Computed values

Within r²SCAN, CePt$_5$Sb [P$\bar{1}$] is found to have an incompressibility K of 175 GPa.

Nb$_2$VSb [Ama2] was studied in r²SCAN, where its incompressibility K equals 167 GPa.

Within r²SCAN, Ti$_4$MnPd [P4/mmm] is found to have an incompressibility K of 100 GPa.

Within r²SCAN, Y5RuIr4 [P4/mmm] is found to have an incompressibility K of 134 GPa.

Within r²SCAN, V$_2$CS [P6$_3$/mmc] is found to have an incompressibility K of 171 GPa.

Zr10NiSnSb4 [I422] was studied in r²SCAN, where its incompressibility K equals 117 GPa.

Within r²SCAN, Sr$_7$In$_3$O$_2$ [Cmmm] is found to have an incompressibility K of 40.1 GPa.

Within r²SCAN, BaSr$_2$ [Pnma] is found to have an incompressibility K of 10.6 GPa.

Within r²SCAN+rVV10, zirconium disulfide [P6$_3$/mmc] is found to have an incompressibility K of 21.9 GPa. Experimentally, ZrS2 (P-3m1) has a bulk modulus of 32.7 GPa (powder, synchrotron XRD without pressure medium).

Within r²SCAN, Y$_3$CBi [Cmcm] is found to have an incompressibility K of 69.5 GPa.

SrLaBi$_2$S$_6$ [P2$_1$/c] was studied in r²SCAN+rVV10, where its incompressibility K equals 53.1 GPa.

ScTa$_2$O$_6$ [P321] was studied in r²SCAN, where its incompressibility K equals 225 GPa.